Calculated properties

## C6H6IP (P2_1/m), uniaxial strain ∥ [010]: -2.4%
rVV10 results
volume: 12.8 Å³ per atom

## L12 Fe3Ga (Pm-3m), uniaxial strain ∥ [111]: +0.75%
PBEsol results
volume: 11.7 Å³ per atom
observed: unstrained Fe3Ga (Pm-3m): volume = 12.67 Å³/atom (diffraction)